Simulation summary

Crystal, Space group, System, Functional, Remark, Result, measured
Cd2Pb2SSe3, P3m1, -, HSE12, -, mean atomic volume 32.5 A^3/atom, -
Zn5STe4, I-4, -, DFT-LDA, -, elastic constant C13 47.92 GPa; elastic constant C33 84.27 GPa; elastic constant C44 37.73 GPa; ν (Hill average) 0.297; longitudinal sound velocity v_l (polycrystalline) 4.146 km/s; shear sound speed (polycrystalline) 2.228 km/s, -
Sc4HfTiIr6, C2/m, -1% (100) biaxial strain, r²SCAN, without LO-TO splitting, highest-frequency Γ mode without LO–TO splitting 300 cm⁻¹, -
LiLaCoCu, C2, -, vdW-DF3-opt2, -, calculated bandgap 0.00 eV, -
SrHOI, P63mc, at a pressure of 6 GPa, optB88-vdW, -, "calculated direct gap E_g,dir 3.965 eV", -
Ba4Sb2O, I4mm, -, DFT-LDA, -, "calculated direct gap E_g,dir 0.667 eV", -
VNiSi, Imma, -, HSE, -, calculated bandgap 0.00 eV, -
Y2Ga2AlAs5, R3m, -, GGA-PBEsol, -, calculated bandgap 0.60 eV, -
gallium(II) telluride, R-3m, +1.5% [11-20] uniaxial strain, HSE06+D3(BJ), -, calculated bandgap 0.40 eV, "unstrained GaTe (monoclinic layered, C2/m): band gap 1.66 eV (photoluminescence)"
Sr4P2HBr, R-3m, -, r²SCAN, -, static k value 16.3, -
Cu2CdGeS2Se2, C2, -, r²SCAN, without LO-TO splitting, highest-frequency Γ mode without LO–TO splitting 354 cm⁻¹, -
wurtzite CdS, P63mc, -1% uniaxial strain along [11-20], vdW-DF-C09, -, "calculated direct gap E_g,dir 1.198 eV", "unstrained CdS (wurtzite, P63mc): band gap 2.5 eV"
FeNi2MgN, P4/mmm, -, r²SCAN, -, lowest zone-centre optic mode frequency (negative when imaginary) 137.3 cm⁻¹, -
AlLaSn, P63/mmc, -, r²SCAN, -, density ρ 5.862 g cm⁻³; mean nearest-neighbour distance 2.911 Å; lattice constant a 4.571 Å; lattice parameter c 8.912 Å; ⟨d⟩ from the Al site to its 3 NNs 2.639 Å, -
PbCd3S4, Cm, -, GGA-PBEsol, -, mean atomic volume 25.2 A^3/atom, -
Zr4InAl, P-6m2, -, r²SCAN, -, mean atomic volume 21.5 A^3/atom, -
Be4Se3O, Amm2, -, GGA-PBEsol, -, lowest zone-centre optic mode frequency (negative when imaginary) -340.0 cm⁻¹, -
Rb2Ag2SeTe, P-6m2, -, PET-MAD-S 1.6 (machine-learned potential), -, shear modulus (VRH average) 15.84 GPa; VRH Young's modulus 39.98 GPa; elastic constant C11 67.01 GPa; elastic constant C12 28.41 GPa; elastic constant C13 13.16 GPa; elastic constant C33 32.15 GPa, -
GeSiC, P3m1, at a pressure of 3 GPa, PET-OMat-S (machine-learned potential), -, lowest zone-centre optic mode frequency (negative when imaginary) 98.92 cm⁻¹, -
RbK3S2, P-4m2, -, MACE-MPA-0 (machine-learned potential), -, ΔH_f -1.05 eV per atom, -
ScAuTe2, R-3m, -, r²SCAN, -, ΔH_f -0.84 eV per atom, -
ScIn3GaN5, R3m, -, r²SCAN, -, hole effective mass m_h* harmonically averaged over directions 0.573 m₀, -
KMg4As3, P4/mmm, -, AM05, -, hole effective mass m_h* harmonically averaged over directions 0.616 m₀; shear modulus (VRH average) 12.14 GPa; VRH Young's modulus 31.66 GPa; elastic constant C11 81.59 GPa; elastic constant C12 13.24 GPa, -
cobalt arsenic sulfide, Pca21, -, SCAN0, -, calculated bandgap 2.81 eV, "band gap 0.75 eV (cobaltite, 298 K)"